Calculated properties

formula; space group; system; theory; remark; result; measured
MFM-300(V(III)) (C16H8O10V2); -; -; r2SCAN+rVV10; -; formation energy from the elements -0.7 eV/atom; -
CaIr2Ge4; Pnma; 193Ir Mössbauer spectroscopy; r²SCAN; -; average isomer shift relative to Ir metal 0.28 mm/s; -
Tl2TeSe3; C2/c; -; r2SCAN+rVV10; -; "EFG tensor eigenvalue Vzz for Tl 8.17 ×10²¹ V/m²; Tl quadrupolar asymmetry parameter ηQ 0.39; EFG tensor eigenvalue Vzz for Te 8.68 ×10²¹ V/m²; Te quadrupolar asymmetry parameter ηQ 0.90"; -
TbOF; R-3m; -; HSE06; 4f levels left out; calculated lowest direct bandgap 6.56 eV; -
Ba2CuMn2F14; C2/c; -; r2SCAN+U; -; average volume per atom 14 Å³ per atom; -
FeCo2Pt; I-4m2; -; r²SCAN; -; DOS at the Fermi level 0.70 per eV per atom; -
Y3Pd2Ag2; Cmmm; -; r²SCAN; -; "ε1 at 633 nm -3.8; imaginary part of the dielectric function at 633 nm 11"; -
Pt2AuSn4; R-3m; -; r²SCAN; -; bulk modulus B0 105 GPa; -
TiPt5; Cmmm; -; r²SCAN; -; ⟨ε2^inter⟩ (800–2500 nm) 46; -
Ca2GeSi2; C2/m; -; r²SCAN; -; bulk modulus B0 52 GPa; -
double perovskite Lu2NiMnO6; -; -; r2SCAN+U; -; saturation magnetic polarisation Js 0.55 T; saturation moment per atom = 0.52 μB (2.5 K, magnetometry)
Co2P; Fm-3m; -; r²SCAN; -; bulk modulus B0 244 GPa; -
FePd5Se; P4/mmm; -; r²SCAN; -; magnetization M 0.0 μ_B/atom; -
Fe3PdPt12; P4/mmm; -; r²SCAN; -; "(ρλ)_max (worst transport axis) 15.2 ×10⁻¹⁶ Ω m²; charge-current spin polarization Pj 12 %"; -
K2ReCl4F2; I4/mmm; -; r2SCAN+rVV10; -; "EFG tensor eigenvalue Vzz for K -0.34 ×10²¹ V/m²; K quadrupolar asymmetry parameter ηQ 0.00; magnitude of e²qQ/h at the K site 0.489 MHz; max. NQR freq. (K) 0.244 MHz; EFG tensor eigenvalue Vzz for Re -21.1 ×10²¹ V/m²; Re quadrupolar asymmetry parameter ηQ 0.00"; -
Ca3Ti5O12; C2/c; -; r2SCAN+U; -; "shear modulus μ 59.6 GPa; Young's modulus E 154 GPa; Poisson's ratio 0.29; mass per unit volume 3.67 g/cc; bulk modulus (K) 123 GPa; universal anisotropy index A^U 0.10"; -